[DFT-PBE] Cd5S4Se in R3m, no. 160, (11-20) slab, 6.3 Å film: electron affinity = 4.17 eV
[DFT-PBE] tetragonal YOCl, (100) slab, 3.9 Å film: electron affinity = 2.28 eV
[DFT-PBEsol] TlGaSe2 in I4/mcm, no. 140, (100) slab, 3.9 Å film: electron affinity = 4.39 eV
[DFT (LDA)] GaAlSb2 in R3m, no. 160, (11-20) slab, 8.8 Å film: electron affinity = 4.25 eV
[RPBE] cubic GaAs, (110) slab, 10.1 Å film: electron affinity = 4.02 eV [experiment: electron affinity = 4.07 eV (single crystal, (110) face, photoelectric threshold minus gap)]
[DFT-r2SCAN] NaFeO2 in R-3m, (11-20) surface, 5.7 Å film (remark: doubtful): electron affinity = 3.64 eV
[HSE06@PBE] HgZn3S4 in Cm, no. 8, (010) slab, 3.9 Å film: electron affinity = 3.43 eV
[PBE+D3(BJ)] CdSb in Pbca, no. 61, (010) slab, 8.2 Å film: electron affinity = 3.71 eV
[PBE+D3(BJ)] orthorhombic MgSiN2 in Pna2_1, no. 33, (010) slab, 6.5 Å film: electron affinity = 2.87 eV
[DFT-PBEsol] rock-salt KCl, (001) slab, 18.7 Å film: electron affinity = 1.20 eV [experiment: KCl (Fm-3m): electron affinity = 0.413 eV]
[HSE06@PBE] Na2HgO2 in I4/mmm, no. 139, (110) slab, 7.4 Å film: electron affinity = 2.74 eV
[DFT-r2SCAN] Sb4Se3Te3 in Cm, sheet, 2 layers (remark: doubtful): electron affinity = 4.67 eV
[DFT (LDA)] Sn2SSe3 in Pc, no. 7, sheet, 1 layer (remark: doubtful): electron affinity = 5.45 eV
[HSE06@PBE] wurtzite AlN in P6_3mc, no. 186, (10-10) slab, 8.1 Å film: electron affinity = 2.77 eV [experiment: AlN (wurtzite, P63mc): electron affinity = 1.9 eV (298 K)]
[DFT-r2SCAN] GeSb2Se4, sheet (remark: doubtful): electron affinity = 4.66 eV
[DFT-PBE] alpha-cristobalite SiO2 in P4_12_12, no. 92, (100) slab, 12.7 Å film: electron affinity = 4.53 eV [experiment: SiO2 (amorphous): electron affinity = 0.9 eV (298 K)]
[HSE06@PBE] orthorhombic GeS in Pnma, no. 62, sheet, 1 layer: electron affinity = 3.04 eV [experiment: GeS (Pnma): electron affinity = 4.11 eV (photoemission ionisation energy minus band gap)]
[HSE06@PBE] PbBr2 in Pnma, no. 62, sheet, 2 layers: electron affinity = 4.01 eV
[DFT-HSE06] Cu2S in P43212, (001) surface, 5.2 Å film: electron affinity = 3.05 eV [experiment: Cu2S (P21/c): electron affinity = 4.25 eV (p-type)]
[HSE06@PBE] NaLaO2 in I41/amd, (001) surface, 8.5 Å film: electron affinity = 1.05 eV
[PBE+D3(BJ)] SrFI, sheet: electron affinity = 2.09 eV
[revPBE] HfS2, sheet: electron affinity = 4.89 eV
[DFT-PBEsol] cubic Ag2O in Pn-3m, no. 224, (111) slab, 10.9 Å film: electron affinity = 4.66 eV
[DFT-PBEsol] AlNbO4 in Pbcn, no. 60, (010) slab, 16.9 Å film: electron affinity = 4.15 eV